Crystal & Space group & Case & Theory & Remark & Result & lab value \\
\hline
ordered W0.75Mo0.25S2 & Cm & - & DFT (LDA) & - & calculated band-gap energy 0.79 eV & W0.75Mo0.25S2 (alloy, P63/mmc): optical gap = 1.9 eV (1 layer, reflectance contrast at room temperature) \\
ordered In0.2Ga0.8As0.5Sb0.5 & P1 & aluminum atom occupying a gallium lattice site (Al_Ga) (site 1 of 8), substitution level 1/16 & PBE0+D3(BJ) & doubtful: the step to a band edge, which was taken from another method's bands, may not hold here & calculated largest energy gap near the Fermi level 0.894 eV; calculated gap between the highest occupied and lowest unoccupied levels 0.894 eV & - \\
ZnSiN2 & R-3m & (11-20) surface, 5.6 Å slab & RPBE & - & VBM depth below vacuum 4.94 eV & - \\
K5Cl4Br & R-3m & (11-20) surface, 4.6 Å film & DFT (PBE) & - & calculated min. direct gap 4.241 eV & - \\
Pb3GeSi3C5 & P3m1 & neutral Si vacancy (site 3 of 3), 36-atom cell & DFT (PBE) & - & largest displacement of a host atom 0.590 angstrom & - \\
Na2MgSeS & I212121 & - & DFT (LDA) & doubtful: it includes the strain energy of another functional's geometry & formation energy referenced to the P-4m2 phases of Na2MgSe2 and Na2MgS2 0.109 meV/atom & - \\
NiFe & P-6m2 & - & DFT (PBEsol) & - & ⟨vF⟩ 3.159 10⁵ m/s; DOS spin polarization near EF -41.84 %; largest atomic spin magnetic moment 2.333 μ_B & NiFe (alloy, Fm-3m): ordered moment = 2.6 μB (for Fe, neutron diffuse scattering) \\
ordered CdSe0.375S0.125Te0.5 & P3m1 & - & Stillinger-Weber (force field) & - & Debye temperature ΘD from the average sound velocity 221.0 K & - \\
GeSi2N4 & I-42d & neutral silicon antisite on the germanium site (Si_Ge), 28 atoms/cell & hybrid DFT (HSE06) & - & calculated largest energy gap near the Fermi level 4.649 eV; calculated gap between the highest occupied and lowest unoccupied levels 4.649 eV & - \\
MnCoAs & Pmm2 & - & DFT (PBEsol) & - & magnetization M 0.99 μ_B/atom & - \\
ordered Sn0.5Si0.5O2 & I-4 & (100) surface, 7.9 Å slab & HSE06@PBE & - & EA 4.92 eV & - \\
CoNi3Si8 & Pm-3m & neutral silicon vacancy (V_Si), 24-site supercell, all Δμ = 0 relative to the elemental phases & vdW-DF2 & doubtful: it includes the strain energy of another functional's geometry & defect formation enthalpy ΔHf 0.02 eV & - \\
BiInSe3 & P21/m & two-dimensional (2D) nanosheet, 1-layer & PBEsol+D3 & - & calculated band-gap energy 0.58 eV & BiInSe3 (alloy, R-3m): band gap = 0.85 eV (film, optical) \\
NbC & Immm & - & DFT (PBEsol) & - & unit cell dimension a 3.147 angstrom; b-axis lattice constant 3.144 angstrom; unit-cell parameter c 4.447 angstrom; mass per unit volume 7.918 g cm⁻³; nearest-neighbor distance averaged over all atoms 2.224 angstrom; average nearest-neighbor distance around Nb (CN = 6) 2.224 angstrom & NbC (Fm-3m): density = 7780 kg/m³ (298 K) \\
Ga3PAsSb & P3m1 & (11-20) surface, 8.1 Å slab & PET-OMAD-S (machine-learned potential) & - & γ_surf 0.56 J m⁻² & - \\
MnFeNi & P3m1 & (11-20) surface, 4.9 Å film & DFT (PBE) & doubtful & average DOS within approximately ±0.2 eV of the Fermi level 1.714 states/eV per atom & - \\